compound, space group, system, functional, result, measured
CuCo₂Al₃, I4/mmm, -, PET-OMAD-S (machine-learned potential), volume 11.7 Å³/atom, -
Pt₂NiSn, P4/mmm, -, HSE06, bulk modulus 212 GPa, -
TiPdNiGa, F-43m, -, PBEsol, volume 13.6 Å³/atom, -
C₄H₄N₈O₂, P2₁/c, pressure: 4.5 GPa, r²SCAN+D3(BJ), volume 8.4 Å³/atom, "C4H4N8O2 (P21/c) at ambient pressure: volume = 10.03 Å³/atom (153 K, diffraction)"